formula & space group & system & theory & remark & result & measured \\
\hline
rhombohedral gadolinium oxyfluoride & - & - & CHGNet 0.3.0+D3(BJ) (machine-learned potential) & - & volume per atom 13.9 Å3/atom & - \\
chromium niobate (CrNbO4) & No. 63 & in the CrVO4 lattice & SCAN & - & harmonic mean of the directional hole effective masses 2.483 m0; largest local spin magnetic moment μ_spin 2.797 Bohr magnetons & - \\
Ti2CN & No. 12 & ordered C2/m structure & SCAN & - & average DOS within approximately ±0.4 eV of the Fermi level 0.300 states/eV per atom & - \\
fluorite-type tin dioxide & No. 225 & - & DFT-PBE & - & polycrystalline Poisson's ratio ν (Hill average) 0.367 & SnO2 (P42/mnm): Poisson's ratio = 0.29 (single crystal, Voigt-Reuss-Hill average of ultrasonic elastic constants) \\
ordered Sn2.25Si0.75O4 & No. 21 & -1.5% biaxial strain parallel to (001) & DFT-PBEsol & - & harmonic mean of the directional hole effective masses 1.342 m0; strain energy 3.832 meV atom⁻¹; direction-averaged in-plane stress σip (positive for tension) -2.975 GPa & - \\
Bi2Te2S & No. 166 & - & r2SCAN+rVV10 & - & volume per atom 31.9 Å3/atom & volume = 32.29 Å³/atom (diffraction) \\
magnesium mercury zinc telluride MgHgZnTe3 & No. 6 & - & r2SCAN+SOC & doubtful: it includes the strain energy of another functional's geometry & total energy with respect to the P3m1 configuration with 33% unlike-atom pairs 1.219 meV atom⁻¹ & - \\
Nb5CN4 & R-3m & - & DFT (r2SCAN) & - & ΔEf -1.04 eV per atom & - \\